Compound; Space group; Theory; Volume [Å³/atom]; lab value
BaNiSiO4; Pna21; r²SCAN+U; 14.4; -
Pb3GeO5; P21; DFT (PBE); 18.4; volume 16.69 Å³/atom (diffraction)